Computed values

1. FeIr2 (C2/m), (100) facet, thickness t = 18.6 Å: DFT-HSE06 (remark: not the ground state) density of states within about 0.2 eV of the Fermi level 0.574 states/eV per atom, spin polarisation near the Fermi level -4.29 %, largest spin moment on one atom 3.525 μB
2. CaIn2SnO6 (R3): DFT-r2SCAN lattice constant a 5.544 Å, lattice constant c 14.78 Å
3. Mg2Rh3Ge2 (R-3m): DFT-HSE06 (remark: doubtful: it includes the strain energy of another functional's geometry) formation energy -0.72 eV/atom
4. Y4SnSbSe2 (P2/m): vdW-DF2 density of states within about 0.4 eV of the Fermi level 0.333 states/eV per atom
5. Ga2PBi (I-42d), (110) facet, thickness t = 10.4 Å: DFT-HSE06 theoretical smallest direct gap 1.230 eV
6. CaMgGe (Pnma): DFT-r2SCAN lattice constant a 7.497 Å, lattice constant b 4.439 Å, lattice constant c 8.335 Å; vs experiment: b = 4.42, c = 8.34 Å (on the paper's own axes)
7. ZrNbNiSi2 (C2/m): optB88-vdW density of states within about 0.2 eV of the Fermi level 0.506 states/eV per atom
8. strontium zirconium trioxide (SrZrO3) (C2/c), (010) facet, thickness t = 10.0 Å: HSE12 ionization energy 5.76 eV
9. LiBa3Ta2O9 (P-3m1), Zr_Ta, sublattice concentration 1/6: r2SCAN+SOC (remark: doubtful: it includes the strain energy of another functional's geometry) substitution energy 2.01 eV
10. SnZnSe2 (P6_3mc): DFT (LDA) theoretical smallest direct gap 0.744 eV
11. Ga3Al2N2P3 (Cm), As_N (next to 2 Al and 2 Ga), sublattice concentration 1/6: DFT-HSE06 theoretical widest gap near the Fermi level 1.300 eV, theoretical gap between filled and empty levels 1.300 eV
12. CrNi3Te4 (P-43m), neutral B_i, 32-atom supercell, referenced to the pure elements: BEEF-vdW (remark: doubtful: it includes the strain energy of another functional's geometry) formation energy 1.04 eV